* Zr6AlSn in Pm-3: PBEsol average volume per atom 21.1 Å³/atom
* ZrTe2, two-dimensional crystal, bilayer, parallel stacking, Te over Zr: optB88-vdW calculated energy gap 0.00 eV
* Sb2Se2Te, two-dimensional crystal: r2SCAN (remark: doubtful) electron affinity χ 4.08 eV
* NaAgO in P4/mmm, No. 123, (2,2) superlattice: PBEsol average volume per atom 14.6 Å³/atom [experimental value: NaAgO (I-4m2): volume = 17.37 Å³/atom (diffraction)]